When Hg4CdMgS6 (Cm, #8) (under uniaxial strain of -0.8% in the [100] direction) is calculated with PBEsol, the hole effective mass mh* harmonically averaged over directions is 0.165 m0, the ΔE vs. the undeformed cell is 0.251 meV/atom and the stress along the uniaxial loading direction (positive for tension) is -0.364 GPa.

We ran PET-OMat-S+D3(BJ) (machine-learned potential) on NbTa3O10 (Cm, #8) (+1.6% equibiaxial strain in (001)) and found that its ΔE vs. the undeformed cell is 10.40 meV/atom and its average in-plane stress (tensile positive) is 7.264 GPa.

We ran HSE06 on NiOBr (Pmmn) and found that its computed E_gap is 0.0 eV.

When GeSiO4 (I41md, #109) is calculated with HSE06, the computed E_gap is 5.3 eV.

We ran PBEsol+DMFT on RhRb3O4 (I4/mmm, #139) (under uniaxial strain of -3% in the [100] direction) (remark: doubtful: the differences between the cells may be largely numerical noise or rounding) and found that its maximum dynamically screened moment of a d shell in the paramagnetic state is 0.566 μB.

When B6As5Sb (Cm, #8) (-1% equibiaxial strain in (001)) is calculated with SCAN+rVV10, the hole effective mass mh* harmonically averaged over directions is 0.233 m0.

We ran PBEsol on BiAg (Cmcm, #63) and found that its N(E) within ~0.2 eV of EF is 0.430 states/eV per atom and its avg. Fermi velocity vF is 9.728 10⁵ m/s.

We ran rev-vdW-DF2 on cinnabar (HgS) (P3221, #154) and found that its V/N is 24 Å3/atom. As measured, HgS (P3221) has a volume of 23.55 Å³/atom (diffraction).